First-principles data

When CaO (No. 194) is calculated with DFT-PBEsol, the theoretical band gap is 3.11 eV. As measured, CaO (Fm-3m) has a band gap of 7.0 eV.

We ran DD-r2SCANH on GeI2 (No. 156) and found that its theoretical band gap is 2.88 eV. Measurements on GeI2 (P-3m1) find a band gap of 2.59 eV (optical measurement).

We ran TPSSh on Ag3AuS2 (No. 155) and found that its theoretical band gap is 1.90 eV.

We ran DFT-HSE06 on Sc3RhIn3Si2 (No. 189) and found that its theoretical band gap is 0.00 eV.

When Co2VSi3 (No. 115) is calculated with DFT-r2SCAN, the theoretical band gap is 0.00 eV.

When La3AlO (No. 221) (strained +1.12% in shear between [110] and [001]) is calculated with PBEsol+D3(BJ), the theoretical band gap is 0.00 eV.

When BaMgAu2Si2 (P-3m1) is calculated with DFT (LDA), the theoretical band gap is 0.00 eV.

We ran GW (G₀W₀@r2SCAN) on MgZnCd2Te4 (No. 8) ((010)-plane biaxial strain: -1.5%) and found that its theoretical band gap is 2.23 eV.